{"formula": "La2Y2O4TeSe", "sg": "Amm2", "case": "+2% biaxial strain in the (001) plane", "xc": "MACE-MPA-0+D3(BJ) (machine-learned potential)", "volume [Å³ per atom]": 20}
{"formula": "triclinic TlTeS", "sg": "P1, triclinic", "xc": "r2SCAN", "volume [Å³ per atom]": 32}
{"formula": "PbGe5", "sg": "P63mc", "xc": "PET-OMAD-S (machine-learned potential)", "volume [Å³ per atom]": 26}
{"formula": "CaMg5La4", "sg": "P2/m", "xc": "HSE06", "volume [Å³ per atom]": 32}
{"formula": "monoclinic WTeSe4", "sg": "P2/m, monoclinic", "xc": "LDA", "volume [Å³ per atom]": 23}
{"formula": "tetragonal GaHg2CuS4", "sg": "I-42m, tetragonal", "xc": "optPBE-vdW", "volume [Å³ per atom]": 23}
{"formula": "HfZr3Au8", "sg": "Immm", "xc": "OFR2", "volume [Å³ per atom]": 18}
{"formula": "tetragonal LiH2N", "sg": "P-42_1m, tetragonal", "xc": "r²SCAN+D3(BJ)", "volume [Å³ per atom]": 7, "observed": "LiH2N (I-4): volume = 8.15 Å³/atom (diffraction)"}
{"formula": "rhombohedral Cd3HgS3Se", "sg": "R3m, rhombohedral", "xc": "BEEF-vdW", "volume [Å³ per atom]": 28}
{"formula": "rhombohedral Hg3Cd2Te5", "sg": "R3m, rhombohedral", "case": "ε_biax = -1% in the (0001) plane", "xc": "PBEsol", "volume [Å³ per atom]": 34}
{"formula": "rhombohedral ScCsS2", "sg": "R3m, rhombohedral", "xc": "PET-MAD-S 1.6+D3(BJ) (machine-learned potential)", "volume [Å³ per atom]": 26}
{"formula": "monoclinic CdN2F2", "sg": "C2/m, monoclinic", "xc": "rVV10", "volume [Å³ per atom]": 16}
{"formula": "Sr2AgSi", "sg": "Amm2", "xc": "MACE-MPA-0 (machine-learned potential)", "remark": "doubtful: it relaxed to a cell whose proportions differ from the given one's by over 8%", "volume [Å³ per atom]": 31}
{"formula": "rhombohedral europium oxide fluoride", "xc": "MACE-MPA-0 (machine-learned potential)", "volume [Å³ per atom]": 15}
{"formula": "monoclinic In3Ag3TeSe5", "sg": "Cm, monoclinic", "xc": "PET-OMAD-S (machine-learned potential)", "volume [Å³ per atom]": 22}
{"formula": "Sn3Si5", "sg": "R3m", "xc": "GFN1-xTB (tight binding)", "volume [Å³ per atom]": 26}
{"formula": "fcc iridium", "case": "ε_biax = +1.6% in the (111) plane", "xc": "MEAM (force field)", "volume [Å³ per atom]": 14, "observed": "unstrained Ir (Fm-3m): volume = 14.15 Å³/atom (diffraction)"}
{"formula": "triclinic Ag4TeS7", "sg": "P1, triclinic", "case": "ε_biax = +2.4% in the (001) plane", "xc": "PET-OMat-S (machine-learned potential)", "volume [Å³ per atom]": 25}
{"formula": "trigonal Al4CuAg2Pt", "sg": "P3m1, trigonal", "xc": "vdW-DF3-opt2", "volume [Å³ per atom]": 16}
{"formula": "tetragonal Os2YGeAs", "sg": "I4mm, tetragonal", "xc": "HSE03", "volume [Å³ per atom]": 18}
{"formula": "cadmium germanium diphosphide chalcopyrite", "xc": "PET-MAD-S 1.6 (machine-learned potential)", "volume [Å³ per atom]": 23, "observed": "volume = 22.15 Å³/atom (diffraction)"}
{"formula": "monoclinic Sb2S3 (diantimony trisulfide)", "sg": "P2_1/c, monoclinic", "xc": "r²SCAN+D3(BJ)", "volume [Å³ per atom]": 26, "observed": "Sb2S3 (Pnma): volume = 24.38 Å³/atom (293 K, diffraction)"}
{"formula": "trigonal Al6N5P", "sg": "P31m, trigonal", "case": "ε_biax = +2.4% in the (0001) plane", "xc": "PET-OMAD-S (machine-learned potential)", "volume [Å³ per atom]": 12}
{"formula": "tetragonal BiMgRb", "sg": "P4/nmm, tetragonal", "xc": "HSE06", "volume [Å³ per atom]": 36}